trigonal In3Ga5Se5S3 [#156] by r²SCAN+D3(BJ) → ΔH_f -0.69 eV/atom
γ-TiCu [P4/nmm] by HSE06 → volume 14.2 Å3/atom [measured: volume 14.22 Å³/atom (diffraction)]
monoclinic gold silver selenide AuAg2Se2 [#12] by PBEsol → mean Se-site bond distance (CN = 4) 2.565 Å
tetragonal Ni-Cu-Al compound NiCu2Al3 [#123] by SevenNet-0 (machine-learned potential) (remark: doubtful: it relaxed to a cell whose proportions differ from the given one's by over 8%) → volume 13.0 Å3/atom
orthorhombic niobium vanadium antimonide NbV2Sb [#40] by HSE06 → theoretical bandgap 0.00 eV
orthorhombic Mg8SeTe7 [#42], (100) plane strained biaxially by -1.5% by WC → theoretical smallest direct gap 2.387 eV
CH4N2O [P21212], at 0.5 GPa by LDA → hole conductivity effective mass (directional harmonic mean) 2.586 m₀
monoclinic Sc-Co-Ni-Ga compound Sc4CoNi3Ga8 [#8] by r2SCAN → ρ 6.601 g/cm3, mean nearest-neighbor separation 2.486 Å, a 8.002 Å, b-axis lattice constant 12.88 Å, cell length c 5.149 Å, lattice angle β of the conventional cell 112.8 deg
tetragonal lithium rhodium silicide LiRhSi2 [#129] by LDA → density of electronic states g(E) within roughly 0.2 eV on either side of the Fermi level 0.273 states/eV per atom
tetragonal InPbTeF [#129] by PBEsol → ρ 7.831 g/cm3, mean nearest-neighbor separation 2.858 Å, a 4.198 Å, cell length c 11.28 Å, mean In-site bond distance (CN = 8) 3.163 Å
cubic cerium iridium boride CeIr3B [#221] by PBEsol → net magnetization 0.03 Bohr magnetons per atom
Mn2Co3Sn [P-3m1] by MACE-MPA-0 (machine-learned potential) (remark: without LO-TO splitting) → maximum zone-center phonon frequency (no LO-TO splitting) 254 1/cm
monoclinic palladium chromium telluride Pd2CrTe4 [#12], two-up, two-down spin sequence by OFR2 → theoretical bandgap 0.00 eV
triclinic C4H12F4O2S2Sn2 [#2], at 1.5 gigapascals by HISS+SOC → theoretical bandgap 5.43 eV
Hf2MnNi3 [R-3m] by PET-OMat-S (machine-learned potential) → minimum optical phonon frequency ω_min at the Γ point (imaginary modes negative) 94.83 1/cm
tetragonal Y-Pt-Zn-Ga compound Y2Pt4ZnGa3 [#115], uniaxial [110] strain of -3.6% by PBEsol+SOC → density of electronic states g(E) within roughly 0.2 eV on either side of the Fermi level 0.432 states/eV per atom
Zn2Cd2S2SeTe [C2] by r2SCAN → volume 25.3 Å3/atom
hexagonal niobium carbide (NbC) [#187], uniaxial [0001] strain of +1.6% by SevenNet-0 (machine-learned potential) → strain energy 4.351 meV/atom, uniaxial stress (tension positive) 7.344 GPa
hexagonal NbMo3S4Se4 [#187] by HSE06+D3(BJ) → density of electronic states g(E) within roughly 0.4 eV on either side of the Fermi level 0.161 states/eV per atom
monoclinic Li4SiGeS6 [#8], +3% (001) biaxial strain, out-of-plane dimension fixed by HSE06 → mean nearest-neighbor separation 2.234 Å, minimum first-shell distance around S 2.079 Å, longest S bond length in the first coordination shell 2.656 Å
Ca2MnI6 [P-31m], at 0.5 GPa by LDA → largest local spin magnetic moment μ_spin 4.169 Bohr magnetons, E_MAE (easy axis > 0) -0.011 meV/atom, E_MCA/V (easy axis positive) -0.051 MJ/m³, μ_orb of the most magnetic element 0.042 Bohr magnetons
tetragonal cerium fluorosulfide (CeSF) [#129], (001) plane strained biaxially by +0.75% by r2SCAN → theoretical bandgap 0.00 eV [measured: unstrained CeSF (P4/nmm): band gap 2.08 eV (optical absorption edge)]
InAsO4 [C2221] by SevenNet-l3i5+D3(BJ) (machine-learned potential) → K_0 20 GPa
orthorhombic barium metasilicate, +2.4% (001) biaxial strain, out-of-plane dimension fixed by HSE06 → photon energy at which the absorption coefficient reaches 10 μm⁻¹ 7.320 eV, optical reflectivity at a wavelength of 589 nm 6.064 %, index of refraction n for 589 nm light 1.653, extinction coefficient k at 589 nm 0.000, index of refraction n for 193 nm light 1.896, extinction coefficient k at 193 nm 0.008 [measured: unstrained BaSiO3 (P212121): refractive index 1.67]